Simulation summary

[HSE06] SrMgF4 [P21]: calculated lowest direct bandgap = 9.09 eV, calculated band gap with SOC = 9.09 eV
[HSE06] TlBiVI6 [P312, #149]: calculated lowest direct bandgap = 2.79 eV, calculated band gap with SOC = 1.89 eV
[HSE06] GaSeBr7 [Pc]: calculated lowest direct bandgap = 3.18 eV, calculated band gap with SOC = 3.03 eV
[HSE06] LaH2At [Pmmn, #59]: calculated lowest direct bandgap = 3.06 eV, calculated band gap with SOC = 2.01 eV, calculated SOC-corrected minimum direct gap = 2.49 eV
[HSE06] K2PbHgBr6 [R3]: calculated lowest direct bandgap = 2.82 eV, calculated band gap with SOC = 2.03 eV, calculated SOC-corrected minimum direct gap = 2.65 eV
[r2SCAN+U+rVV10] NiOF3 [P-1, #2]: calculated lowest direct bandgap = 1.15 eV
[HSE06] SrI2-type europium(II) iodide: calculated lowest direct bandgap = 3.53 eV, calculated band gap with SOC = 3.24 eV
[HSE06] Sr5Nb4O15 [P-3c1, #165]: calculated lowest direct bandgap = 4.42 eV, calculated band gap with SOC = 4.37 eV; vs experiment: band gap = 4.04 eV (powder, diffuse reflectance onset)
[HSE06] Cd2MnPuO6 [R-3, #148]: calculated lowest direct bandgap = 2.49 eV
[HSE06] Cs3Ce2AgS6 [C2/m]: calculated lowest direct bandgap = 1.83 eV, calculated band gap with SOC = 1.73 eV
[HSE06] AgTcF5 [C2/c, #15]: calculated lowest direct bandgap = 3.23 eV
[HSE06] (NH4)2Nd2(CO3)(C2O4)3·2H2O [P-1, #2] (remark: 4f levels left out): calculated lowest direct bandgap = 5.08 eV
[r2SCAN] BaErF5 [C2/c, #15] (remark: 4f levels left out): calculated lowest direct bandgap = 8.25 eV
[HSE06] Ba2NdPaAs4 [P2/m, #10] (remark: 4f levels left out): calculated lowest direct bandgap = 0.50 eV
[HSE06] RbNaAsH [P3m1, #156]: calculated lowest direct bandgap = 1.82 eV, calculated band gap with SOC = 1.45 eV
[HSE06] RbNaBr2 [R-3m, #166]: calculated lowest direct bandgap = 5.36 eV, calculated band gap with SOC = 5.19 eV, calculated SOC-corrected minimum direct gap = 5.19 eV
[HSE06] Eu2Nb2O7 [C2/m, #12]: calculated lowest direct bandgap = 1.26 eV
[r2SCAN+U] Mo2P4O15 [P21]: calculated lowest direct bandgap = 2.90 eV
[HSE06] Rb5AgP2 [P6_3/mmc, #194]: calculated lowest direct bandgap = 1.09 eV, calculated band gap with SOC = 0.87 eV
[r2SCAN+rVV10] C12H18O2S [C2]: calculated lowest direct bandgap = 3.60 eV
[HSE06] argyrodite Ag7PS6: calculated lowest direct bandgap = 1.97 eV, calculated band gap with SOC = 1.91 eV
[HSE06] Ca2FeCrO5 [Pnma]: calculated lowest direct bandgap = 2.99 eV
[r2SCAN+rVV10] TlTmSe2 [R-3m, #166] (remark: 4f levels left out): calculated lowest direct bandgap = 2.38 eV, calculated band gap with SOC = 1.19 eV, calculated SOC-corrected minimum direct gap = 2.22 eV
[r2SCAN+rVV10] Ca2SnS4 [Cmmm]: calculated lowest direct bandgap = 1.44 eV, calculated band gap with SOC = 1.44 eV; vs experiment: Ca2SnS4 (orthorhombic): band gap = 2.32 eV
[HSE06] Na3Nd2YTe6 [C2/m] (remark: 4f levels left out): calculated lowest direct bandgap = 2.32 eV, calculated band gap with SOC = 1.45 eV, calculated SOC-corrected minimum direct gap = 2.21 eV
[HSE06] RbNaPtF6 [P312]: calculated lowest direct bandgap = 5.11 eV, calculated band gap with SOC = 4.81 eV, calculated SOC-corrected minimum direct gap = 4.81 eV
[HSE06] C9H11NO3S [P-1, #2]: calculated lowest direct bandgap = 3.33 eV, calculated band gap with SOC = 3.23 eV
[HSE06] aluminum tetraoxycarbide (Al4CO4) [Cmc2_1, #36]: calculated lowest direct bandgap = 5.31 eV, calculated band gap with SOC = 5.18 eV
[r2SCAN+U] BaNiPuO6 [P2_1/c, #14]: calculated lowest direct bandgap = 0.99 eV, calculated band gap with SOC = 0.86 eV
[HSE06] V2F7 [C2/c, #15]: calculated lowest direct bandgap = 3.04 eV
[HSE06] Sb3O4F [Cc]: calculated lowest direct bandgap = 3.75 eV, calculated band gap with SOC = 3.52 eV, calculated SOC-corrected minimum direct gap = 3.72 eV
[r2SCAN] YAuOTe [P4/nmm, #129]: calculated lowest direct bandgap = 1.08 eV, calculated band gap with SOC = 0.84 eV